DFT results

1. Au₂InAlTe₄ (I4̄, no. 82): r2SCAN mean atomic volume 31.6 Å³ per atom
2. orthorhombic Cu2GeSe3 (Imm2), -1% biaxial strain in the (001) plane: r2SCAN mean atomic volume 21.4 Å³ per atom; vs observed: unstrained Cu2GeSe3 (Cc): volume 21.48 Å³/atom (293 K, diffraction)
3. WPt₂ (Cmcm, no. 63): EAM (force field) mean atomic volume 16.2 Å³ per atom
4. magnesium nitride (Mg₃N₂) (R3̄c, no. 167), uniaxial strain ε = +0.5% along [0001]: PBEsol mean atomic volume 12.0 Å³ per atom
5. AgZn₂InO₄ (I4̄2m, no. 121), uniaxial strain ε = -1% along [110]: r²SCAN+D4+SOC mean atomic volume 13.6 Å³ per atom
6. Cd₄SSe₂Te (P4̄m2, no. 115), external pressure of 2 GPa: r2SCAN mean atomic volume 28.4 Å³ per atom
7. BaTa₂Se₆ (P3̄1m, no. 162): LDA mean atomic volume 27.7 Å³ per atom
8. Ni₄InGe₃ (Im3̄m, no. 229): optB86b-vdW mean atomic volume 13.6 Å³ per atom
9. In₄GaP₄As (I4̄m2, no. 119), external pressure of 2 GPa: LDA mean atomic volume 23.7 Å³ per atom
10. AlGa₃S₄Te₂ (Cm, no. 8): WC mean atomic volume 25.3 Å³ per atom
11. α-As2Te3 (C2/m), +2% biaxial strain in the (001) plane: SCAN+rVV10 mean atomic volume 29.2 Å³ per atom; vs observed: unstrained As2Te3 (C2/m): volume 28.47 Å³/atom (diffraction)
12. Ti₃NbAl₂C₂ (P3m1, no. 156): r2SCAN mean atomic volume 14.0 Å³ per atom